At the DFT-PBEsol level, PdTe2 (space group P-3m1) (-1% biaxial strain in the (0001) plane) shows an electronic density of states near the Fermi level (within about 0.2 eV) of 0.480 states/eV per atom, an energy difference ΔE with respect to the unstrained lattice of 1.844 meV/atom and an average in-plane stress (tensile positive) of -1.243 GPa. At the DFT (LDA) level, GeO8TiZr2 (space group Cm) (-3.6% biaxial strain in the (010) plane) (remark: doubtful) shows an electron effective mass m* of 4.27 m₀. At the DFT-PBEsol level, SiSn3 (space group P3m1) (-1.5% uniaxial strain along [0001]) shows an average transverse strain of 0.308 %. At the PET-MAD-S 1.6 (machine-learned potential) level, Cs2I6InLi (space group P4/mmm) shows a modulus of rigidity (Hill average) of 8.63 GPa, an E_VRH of 21.29 GPa, an elastic modulus C11 of 36.18 GPa, an elastic modulus C12 of 6.45 GPa, an elastic modulus C13 of 4.97 GPa and an elastic modulus C33 of 19.70 GPa. According to DFT-PBEsol, CdO5Se2 (space group C2/c) (remark: doubtful) has a hole effective mass (harmonic mean over directions) of 1.706 m₀. At the DFT-PBEsol level, CuIr (space group P4/mmm) shows a volumetric mass density of 16.45 g/cc, a mean nearest-neighbour (NN) spacing of 2.623 Å, a lattice parameter a of 2.654 Å, a c-axis lattice parameter of 3.665 Å and an average distance from the Cu site to its 12 nearest neighbors of 2.633 Å. At the DFT-PBEsol level, In2Cu (space group Fm-3m) (-0.8% uniaxial strain along [001]) shows a volumetric mass density of 7.968 g/cc, a mean nearest-neighbour (NN) spacing of 2.707 Å, a shortest In–X distance (X in the first shell) of 2.707 Å, a d_max from In to its first coordination shell of 2.707 Å and an average transverse strain of 0.190 %. According to DFT-PBE, NiPdSi2 (space group P21) (-1% biaxial strain in the (010) plane) has an electronic density of states near the Fermi level (within about 0.2 eV) of 0.303 states/eV per atom, an energy difference ΔE with respect to the unstrained lattice of 0.656 meV/atom and an average in-plane stress (tensile positive) of -0.971 GPa. According to GW (G0W0@PBE), AlGaN2 (space group P3m1) has a calculated lowest direct bandgap of 3.899 eV. At the DFT-PBE level, KLaZr2O6 (space group I-42m) (+1.6% biaxial strain in the (001) plane) shows a hole effective mass (harmonic mean over directions) of 1.386 m₀, an energy difference ΔE with respect to the unstrained lattice of 5.477 meV/atom and an average in-plane stress (tensile positive) of 4.045 GPa. According to HSE06@PBE, LiO3Ta (space group P4/mbm) has a calculated lowest direct bandgap of 4.554 eV. In the lab, LiO3Ta (R3c) shows a smallest direct gap of 4.9 eV (298 K). At the PBE+U level, Co7Eu3Ga6Ni2 (space group Amm2) shows a formation energy from the elements of -0.22 eV atom⁻¹. According to DFT-PBEsol, HfNb2O9Sr3 (space group P-3m1) has an electronic density of states near the Fermi level (within about 0.4 eV) of 0.225 states/eV per atom. According to WC, Mg (space group I4/mmm) has a volume per atom of 22.5 Å³/atom. In the lab, Mg (P63/mmc) shows a volume of 23.24 Å³/atom (diffraction). According to DFT-PBE, AgIn (space group P-6m2) (+2.25% uniaxial strain along [11-20]) has a lowest optical-branch frequency at the BZ center (negative for an imaginary mode) of 64.37 cm⁻¹. At the DFT-r2SCAN level, stannite-type Cu2GeS4Zn shows an elastic modulus C33 of 113.4 GPa, an elastic modulus C44 of 51.43 GPa, a ν (Hill average) of 0.306, a longitudinal sound velocity vl (polycrystalline) of 5.488 km s⁻¹, a transverse wave speed cT in a polycrystalline solid of 2.901 km s⁻¹ and a θD from elastic constants of 364.9 K. Experiment gives it a Debye temperature of 340 K (polycrystal, from elastic constants, from ultrasonic pulse-echo speeds of sound).